MACE-MPA-0 (machine-learned potential) run on Ti8CN3 (P-4m2, tetragonal), oxygen-on-nitrogen substitution (O_{N}) (site 1 of 2), 1 out of 6 finished: ΔE_sub = -1.48 eV
DFT-PBEsol run on In2TaTi3C2 (P3m1, trigonal), niobium-on-tantalum substitution (Nb_{Ta}), 1 out of 4 finished: average DOS within approximately ±0.4 eV of the Fermi level = 0.375 states/eV per atom
vdW-DF3-opt1 run on AlAgY (P-62m, hexagonal) finished: average DOS within approximately ±0.4 eV of the Fermi level = 0.604 states/eV per atom
MACE-MPA-0 (machine-learned potential) run on MgP2 (Pna21, orthorhombic) finished: compression modulus = 56 GPa
rVV10 run on GaIrV6 (Pm-3, cubic), germanium-on-gallium substitution (Ge_{Ga}), 1 out of 4 (remark: doubtful: it includes the strain energy of another functional's geometry) finished: ΔE_sub = -0.28 eV
DFT-HSE06 run on TiVO4 (P212121) finished: theoretical band gap = 2.23 eV
DFT-PBEsol run on RuRh5Pd2 (I4/mmm) finished: average DOS within approximately ±0.4 eV of the Fermi level = 1.278 states/eV per atom
r2SCAN+rVV10 run on beta-WP2, iron-on-tungsten substitution (Fe_{W}), 1 out of 12 (remark: doubtful: it includes the strain energy of another functional's geometry) finished: ΔE_sub = 1.32 eV
DFT-r2SCAN run on Cu5Zn2Al (I4/mmm), (100) surface, 3.7 Å film finished: E_surf = 1.54 J m-2
DFT-HSE06 run on Cu2YGd3O8 (Amm2, orthorhombic) (remark: doubtful) finished: largest atomic spin magnetic moment = 6.841 Bohr magnetons
DFT-r2SCAN run on D019 Co3W (P63/mmc, hexagonal), aluminum-on-tungsten substitution (Al_{W}), 1 out of 6 (remark: doubtful: it includes the strain energy of another functional's geometry) finished: ΔE_sub = -0.66 eV
DFT (LDA) run on NiY2Ge3 (P6/mmm, hexagonal), zinc-on-nickel substitution (Zn_{Ni}), 1 out of 4 (remark: doubtful: it includes the strain energy of another functional's geometry) finished: ΔE_sub = 1.12 eV
DFT-r2SCAN run on Hg2Zn2S3Se (Cm), (010) surface, 10.0 Å film finished: electron affinity χ = 4.37 eV
DFT-HSE06 run on PtCa3Sr (Pm-3m, cubic), silver-on-platinum substitution (Ag_{Pt}), doped with 12.5% silver finished: average DOS within approximately ±0.4 eV of the Fermi level = 0.585 states/eV per atom
DFT-PBEsol run on HfTiMn2Cu8Ga4 (I4/mmm) finished: theoretical band gap = 0.00 eV
DFT-r2SCAN run on Pt2Si3 (P63/mmc, hexagonal) finished: a-axis length = 3.910 Å, lattice parameter c = 12.01 Å; vs observed: Pt2Si3 (P63/mmc): a = 3.841, c = 11.924 Å (film, X-ray diffraction)
SG4 run on Ta2WMoC4 (P3m1), (11-20) surface, 7.4 Å film (remark: doubtful: it includes the strain energy of another functional's geometry) finished: E_surf = 3.42 J m-2
DFT-PBEsol run on CuNiCo2(11-20) slab (R3m, rhombohedral), 4.9-Å-thick slab finished: E_surf = 2.61 J m-2
DFT (LDA) run on TiVSnS6 (R3), sheet, 2 layers finished: average DOS within approximately ±0.2 eV of the Fermi level = 0.319 states/eV per atom
DFT-r2SCAN run on Au8Ag3Al2 (Cmmm), Si substituting for Al, 1 in 4 finished: ΔE_sub = 1.10 eV
DFT-HSE06 run on ordered YSc0.75In0.25N2 (P2/m, monoclinic), neutral scandium vacancy (V_{Sc}) (site 1 of 2), supercell size: 32 atoms, reference: pure elements (remark: doubtful: it includes the strain energy of another functional's geometry) finished: defect formation energy = 11.04 eV
DFT-r2SCAN run on Hf3TiBi2P2 (P3m1), Sb substituting for Bi (next to 6 Hf), 1 in 8 finished: a-axis length = 3.795 Å, lattice parameter c = 13.19 Å, mean dopant–neighbour distance over the 6 closest atoms = 2.949 Å, volumetric strain based on volume per atom = -0.452 %
DFT-HSE06 run on Pt2RbS3 (R-3m, rhombohedral) finished: atomic volume = 24.6 Å3/atom
DFT-r2SCAN run on Co4Ta2HfGe2Si2 (Immm, orthorhombic) finished: atomic volume = 13.4 Å3/atom